DFT results

HSE06 hybrid DFT predicts that Al2PBi in I-42d has a calculated band gap of 1.47 eV.
SevenNet-l3i5+D3(BJ) (machine-learned potential) gives ordered BeS0.2Se0.8 in R3m a softest optical mode frequency at q = 0 (negative if unstable) of 60.40 cm-1.
HSE06 hybrid DFT gives SrMg2Sn2 in I4/mmm (+1.2% uniaxial strain along [110]) a DOS near E_F (about ±0.2 eV) of 0.236 states/eV per atom, a strain energy E_s of 0.560 meV atom⁻¹ and a uniaxial normal stress (compression negative) of 0.526 GPa.
r2SCAN meta-GGA gives LiAgSO4 in I-4 a volume of 13.9 Å^3/atom.
HSEsol gives W2Al2S5O3 in P1 a volume of 15.4 Å^3/atom.
SG4 gives Hf3ZrCN2 in I4mm a volume of 13.4 Å^3/atom.
PET-OMat-S (machine-learned potential) gives Ti2NbSi2 in P4/mbm (uniaxial [110] strain of -1.5%) a strain energy E_s of 3.040 meV atom⁻¹ and a uniaxial normal stress (compression negative) of -4.059 GPa.
PET-OMAD-S (machine-learned potential) predicts that γ-molybdenum monocarbide (remark: without LO-TO splitting) has a highest optical phonon frequency at Γ of 589 cm-1.
DFT (PBEsol) gives Zr2RuSi2 in P4/mbm a bulk resistivity at room temperature of 47.5 μΩ-cm.
r2SCAN meta-GGA predicts that baddeleyite-type hafnium oxide (+1.12% shear, axes [001] and [010]) has a strain energy E_s of 0.457 meV atom⁻¹ and a shear stress of 1.132 GPa.
MACE-MPA-0 (machine-learned potential) gives hexagonal tungsten carbide (remark: without LO-TO splitting) a highest optical phonon frequency at Γ of 614 cm-1.
DFT (PBEsol) gives RuGe in Pm-3m a polycrystalline longitudinal elastic wave velocity v_l of 5.721 km/s, a transverse acoustic velocity v_T in polycrystalline form of 2.790 km/s and a θ_D from elastic constants of 391.9 K.
DFT (PBEsol) gives ordered CaSe0.75Te0.25 in I4/mmm a θ_D from elastic constants of 307.7 K.
DFT-LDA gives CaPbHf2O6 in Imm2 a volume of 12.8 Å^3/atom.
EAM (force field) gives Pd4Au in Immm (biaxially strained by +0.5% in the (010) plane) (remark: without LO-TO splitting) a highest optical phonon frequency at Γ of 193 cm-1.
DFT (PBEsol) gives Pb4SnTe5 in R-3m (-3% biaxial (0001) strain at constant perpendicular cell length) a strain energy E_s of 20.04 meV atom⁻¹ and a mean in-plane stress σ_∥ (positive = tensile) of -3.468 GPa.
r2SCAN+D4 gives lanthanum dibromide in R3m (biaxially strained by -1.2% in the (0001) plane) a volume of 33.6 Å^3/atom. In experiments on unstrained LaBr2 (P63/mmc), the volume is 33.71 Å³/atom (diffraction).
DFT (PBEsol) predicts that Rh2Ga2Sn in P-3m1 has a heat of formation of -0.47 eV per atom.
HSE06 hybrid DFT predicts that Cu2TiAs2 in P-3m1 (cell parameters taken from Cu2HfAs2) has a calculated band gap of 0.00 eV.
DFT (PBEsol) predicts that Cs2HgBr in Cmcm has a bulk modulus B_0 of 8 GPa.
r2SCAN meta-GGA predicts that L12 PtPd3 (-3% biaxial (001) strain at constant perpendicular cell length) has a calculated band gap of 0.00 eV.
HSE06+D3(BJ) predicts that Zr3Se2SH3Cl3 in Cm has a calculated band gap of 2.73 eV.
DFT (PBEsol) gives Sc3Al3P2O6 in C2/m a heat of formation of -2.39 eV per atom.
TPSS predicts that YPd2Al3 in P6/mmm has a heat of formation of -0.85 eV per atom.
HSE06+D3(BJ) predicts that Ti3Se2S4 in C2/m (external pressure of 2 GPa) has a calculated band gap of 0.00 eV.
revTPSS gives Ta2P in P-62m a DOS near E_F (about ±0.2 eV) of 0.448 states/eV per atom.
DFT (PBEsol) predicts that TiTa2Al4 in I4/mmm (remark: doubtful) has an e-ph resistivity at room temperature (I ∥ ab) of 56.53 μΩ-cm, a c-axis ρ_e-ph at room temperature of 42.39 μΩ-cm, an e-ph coupling constant of 0.166 and a mean free path of electrons at room temperature of 9.453 nm.
r2SCAN meta-GGA predicts that ZrTa2W3 in P4/mmm has an e-ph resistivity at room temperature (I ∥ ab) of 11.95 μΩ-cm, a c-axis ρ_e-ph at room temperature of 29.16 μΩ-cm, an e-ph coupling constant of 0.656 and a mean free path of electrons at room temperature of 5.209 nm.
r2SCAN0 gives Na2SiSeO6 in R3 (biaxially strained by +1.5% in the (11-20) plane) a volume of 10.5 Å^3/atom.
HSE06 hybrid DFT predicts that YSn2N3 in I4/mmm has a calculated band gap of 0.00 eV.
PET-MAD-S 1.6 (machine-learned potential) predicts that ordered Be2Zr0.5Ti0.5 in Immm (biaxially strained by +1% in the (001) plane) (remark: without LO-TO splitting) has a highest optical phonon frequency at Γ of 607 cm-1.
GW (G₀W₀@r2SCAN) predicts that InGa3N4 in R3m has a calculated band gap of 1.65 eV. Measurements on InGa3N4 (alloy, P63mc) find a band gap of 2.55 eV (film, 105 nm, 295 K, optical transmission).